Calculated properties

## Tl$_{9}$Hg$_{2}$Cs [I4$_{1}$/amd]
DFT-r2SCAN results
volume per atom: 32 Å^3/atom

## SrNa$_{2}$GeSe$_{4}$ [I$\bar{4}$2m]
r2SCAN+rVV10 results
volume per atom: 27 Å^3/atom

## Cr$_{2}$C [P$\bar{3}$1m]
DFT-PBEsol results
volume per atom: 10 Å^3/atom

## In$_{3}$Te$_{2}$ [R$\bar{3}$m]
r2SCAN+rVV10 results
volume per atom: 30 Å^3/atom

## ordered Ga$_{0.5}$Al$_{0.5}$N [Pmc2$_{1}$]
DFT-r2SCAN results
volume per atom: 11 Å^3/atom

## ZnAlON [Pna21]
DFT-r2SCAN results
volume per atom: 11 Å^3/atom

## Ga$_{3}$Mg [Pm$\bar{3}$m]
DFT-r2SCAN results
volume per atom: 18 Å^3/atom

## GaPd$_{2}$Dy$_{2}$ [C2/c]
DFT-r2SCAN results
volume per atom: 20 Å^3/atom

## AlB2-type ZrB$_{2}$
DFT-r2SCAN results
volume per atom: 10 Å^3/atom
experimental value: volume 10.18 Å³/atom (diffraction)

## Sn$_{3}$MgLa$_{2}$Sr$_{2}$O$_{12}$ [P1]
DFT-r2SCAN results
volume per atom: 13 Å^3/atom

## SnHfS$_{3}$ [Pnma]
HSE06+D3 results
volume per atom: 22 Å^3/atom
experimental value: volume 23.42 Å³/atom (diffraction)

## LiBa3N [C2/m]
DFT-r2SCAN results
volume per atom: 40 Å^3/atom

## Hf$_{2}$N [Pnnm], NM calculation
DFT-r2SCAN results
volume per atom: 15 Å^3/atom

## ordered ZnTe$_{0.5}$S$_{0.5}$ [R3m]
r2SCAN+rVV10 results
volume per atom: 24 Å^3/atom

## Na$_{3}$BP$_{2}$ [P2$_{1}$/c]
DFT-r2SCAN results
volume per atom: 23 Å^3/atom
experimental value: volume 23.12 Å³/atom (diffraction)

## Sn$_{2}$Bi$_{2}$S$_{5}$ [P$\bar{3}$m1]
rev-vdW-DF2 results
volume per atom: 26 Å^3/atom

## YBO$_{3}$ [R$\bar{3}$c]
DFT-HSE06 results
volume per atom: 12 Å^3/atom
experimental value: YBO3 (Cmcm): volume 10.89 Å³/atom (diffraction)

## YScO3 [Pnma]
PBE0 results
volume per atom: 12 Å^3/atom

## Nb$_{4}$TaBa$_{3}$O$_{15}$ [P4/mbm]
DFT-r2SCAN results
volume per atom: 14 Å^3/atom

## NiNb2O4(SeO3)2 [P-1]
r2SCAN+U results
volume per atom: 13 Å^3/atom

## CdCu$_{2}$GeTe$_{3}$S [Cm]
DFT-HSE06 results
volume per atom: 26 Å^3/atom

## SnCoSi [F$\bar{4}$3m]
DFT-r2SCAN results
volume per atom: 16 Å^3/atom

## Rb2AgLuF6 [P21/c]
DFT-HSE06 results
volume per atom: 19 Å^3/atom

## Fe2CoCu [I4/mmm]
DFT-r2SCAN results
volume per atom: 12 Å^3/atom

## AgGa2AsSe2 [I-4m2]
r2SCAN+rVV10 results
volume per atom: 24 Å^3/atom

## MoPd7 [P4/mmm]
DFT-r2SCAN results
volume per atom: 15 Å^3/atom

## CdAu$_{5}$Ca [I$\bar{4}$m2]
DFT-r2SCAN results
volume per atom: 20 Å^3/atom

## Mn$_{23}$Dy$_{6}$ [Fm$\bar{3}$m]
DFT-r2SCAN results
volume per atom: 18 Å^3/atom

## Ba$_{3}$Si$_{2}$As$_{4}$ [C2/c]
r2SCAN+rVV10 results
volume per atom: 30 Å^3/atom
experimental value: volume 30.00 Å³/atom (diffraction)

## In$_{5}$NiPu [P4/mmm]
DFT-r2SCAN results
volume per atom: 22 Å^3/atom

## Mg2 Mn1 O6 W1 [#146]
r2SCAN+U results
volume per atom: 11 Å^3/atom

## LuMoO4 [C2/c]
r2SCANh results
volume per atom: 12 Å^3/atom